Within r²SCAN, Ta2Co5NiAl4 [I4/mmm] is found to have a volume per atom of 12 Å3/atom.

Fe3Co6NiPd5 [Cm] was studied in MACE-MPA-0 (machine-learned potential), where its volume per atom equals 13 Å3/atom.

Within SevenNet-l3i5 (machine-learned potential), Cu₂RhSc₃ [P3̄m1] is found to have a volume per atom of 17 Å3/atom.

As measured, PbCu2O2 (C2/c) has a volume of 15.08 Å³/atom (diffraction). PbCu2O2 [I41/amd] was studied in SG4, where its volume per atom equals 15 Å3/atom.

Within MACE-MPA-0 (machine-learned potential), Mn2Co2Ni5 [C2/m] is found to have a volume per atom of 11 Å3/atom.

Within r²SCAN, Cd2Zn3STe4 [R3m] is found to have a volume per atom of 29 Å3/atom.

Within PET-OMat-S (machine-learned potential), Ni₅Ru₄V₄ [I4/m] is found to have a volume per atom of 13 Å3/atom.

CaPd2GeP [Fmm2] was studied in MACE-MPA-0 (machine-learned potential), where its volume per atom equals 18 Å3/atom.